Calculated properties

Formula  Space group  measured  Functional  Remark  Heat of formation [eV per atom]
Ni2MnIn  Fm-3m  formation enthalpy -97.99 kJ/mol (298 K, direct reaction calorimetry)  GGA-PBEsol  -  -0.05
Cs₂Hg₆S₇  P4₂nm, no. 102  -  r²SCAN, corrected for spin-orbit coupling  -  -0.55
L21 Co₂TiSn  -  formation enthalpy -154 kJ/mol, or -0.398 eV/atom (powder, 298 K, high-temperature direct synthesis calorimetry)  AM05  -  -0.41
CrS  C2/c  formation enthalpy -155.6 kJ/mol (monoclinic, 298 K)  PET-OMATPES (a learned potential that was trained on r²SCAN), at its own relaxed structure and not DFT's  in space group P6_3/mmc  -0.95
KAg₂SbS₄  I4̄2m, no. 121  -  PBE+D3  -  -0.39
NaB₃O₅  P2₁/c, no. 14  formation enthalpy -2299.1 kJ/mol (monoclinic, 298 K)  MACE-MPA-0 (a learned potential that was trained on PBE), at its own relaxed structure and not DFT's  -  -2.36
α-Ta₂C  P3̄m1, no. 164  formation enthalpy -200.4 kJ/mol (powder, 298 K, torsion-effusion CO equilibrium pressures at 1740-1900 K)  rev-vdW-DF2  -  -0.64
Hg₃Se₂Br₂  C2/m, no. 12  -  r²SCAN0  -  -0.54
KIn(TeO₃)₂  Pnma, no. 62  -  r²SCAN+rVV10, corrected for spin-orbit coupling  -  -1.53
BeSO4  I-4  formation enthalpy -1205 kJ/mol (298 K)  r²SCAN+D3  -  -1.99
K₂O₂  Cmce, no. 64  formation enthalpy -494.1 kJ/mol, or -1.28 eV/atom (298.15 K)  LAK  -  -1.24
t-Na₃SbS₄  -  -  r²SCAN+D4  -  -0.94
La3Se4  I-43d  formation enthalpy -1340 kJ/mol, or -1.984 eV/atom (298 K)  rVV10  -  -2.01
SbAs  R3m, no. 160  -  revPBE+D3  -  -0.02
Mn5Si3-type Y₅Si₃  -  -  MS2  -  -0.74
B2 HfCo  Pm3̄m, no. 221  formation enthalpy -85.7 kJ/mol (by direct synthesis calorimetry)  GGA-PBE  -  -0.38